DFT results

Task: estimate the evGW@r²SCAN result for ordered Sn0.5Ge0.5O2 (I-4m2).
Answer: theoretical band gap 4.1 eV

Q: What does rSCAN give for SnGe2C (Pmm2)?
A: The theoretical band gap is 0.0 eV.

Task: estimate the PBEsol result for GaB2NP2 (P3m1).
Answer: theoretical band gap 1.0 eV

Q: What does DD-RSH-CAM give for YInO2S (P4mm)?
A: The theoretical band gap is 3.9 eV.

Q: What does LDA give for Ba2RhNbO6 (Fm-3m)?
A: The theoretical band gap is 0.8 eV.

Task: estimate the LC-ωPBE result for Li2TlAsS4 (I-42m).
Answer: theoretical band gap 7.0 eV

Task: estimate the HSE06 result for PdPt2Sb2 (R-3m) (+2% uniaxial strain along [1-100]).
Answer: theoretical band gap 0.0 eV

Task: estimate the DD-r²SCANH+SOC result for MgZn3S3Se (Amm2).
Answer: theoretical band gap 3.7 eV

Task: estimate the PBEsol0+SOC result for LuO2 (C2/m).
Answer: theoretical band gap 6.6 eV

Task: estimate the PBEsol result for Cs2Al2N2S (C2/m).
Answer: theoretical band gap 1.4 eV

Task: estimate the evGW0@r²SCAN result for CaInSI (R3m).
Answer: theoretical band gap 2.9 eV

Task: estimate the rev-vdW-DF2 result for alpha-BeI2 (Ibam).
Answer: theoretical band gap 3.7 eV

Task: estimate the HSE06 result for BeZnGe2As4 (I-4) (+1% uniaxial strain along [110]).
Answer: theoretical band gap 1.2 eV

Q: What does MS-PBEl give for TaAs2 (P6222) (at 10 GPa)?
A: The theoretical band gap is 0.0 eV.

Q: What does HSE06 give for CsHF (C2/m)?
A: The theoretical band gap is 7.3 eV.

Q: What does B3LYP+SOC give for SbSeS (Cm)?
A: The theoretical band gap is 1.8 eV.

Task: estimate the DD-r²SCANH result for ZnTe (P6422) (-1.2% biaxial strain in the (11-20) plane).
Answer: theoretical band gap 1.4 eV
As measured, unstrained ZnTe (F-43m) has a band gap of 2.26 eV.

Task: estimate the HISS result for Ba2TiSnO6 (Fm-3m).
Answer: theoretical band gap 5.6 eV

Q: What does B3PW91 give for Ge3Si7 (R3m) (+1.5% biaxial strain in the (0001) plane)?
A: The theoretical band gap is 1.5 eV.
In the lab, Si0.70Ge0.30 (alloy, amorphous) shows an optical gap of 1.5 eV (film, hydrogenated (a-Si1-xGex:H)).

Q: What does HSE06 give for Sc2GaN3 (I4/mmm) (+2% biaxial strain in the (001) plane, other dimensions held)?
A: The theoretical band gap is 1.6 eV.

Q: What does vdW-DF-cx give for ZrSe2 (Pbca)?
A: The theoretical band gap is 0.6 eV.
As measured, ZrSe2 (C6 (CdI2 type), P-3m1) has an optical gap of 1.2 eV (298 K).

Task: estimate the HSE06 result for Na2Pd3O4 (Immm) (-2% uniaxial strain along [001]).
Answer: theoretical band gap 2.0 eV

Q: What does HLE17 give for InAlO3 (Pmn21)?
A: The theoretical band gap is 2.3 eV.

Q: What does optB88-vdW give for Sc2SiO5 (I41/amd)?
A: The theoretical band gap is 2.7 eV.